Calculated properties

Compound & Space group & Theory & DOS near E$_F$ (about ±0.2 eV) [states/eV per atom] & Spin polarization near the Fermi level [%] & Largest on-site spin moment [Bohr magnetons] & expt. \\
\hline
cubic TiCoLa$_2$O$_6$ & #225 & r²SCAN & 0.425 & -99.10 & 2.647 & TiCoLa2O6 (P21/c): ordered moment = 2.88 μB (for Co, 1.5 K, neutron powder diffraction) \\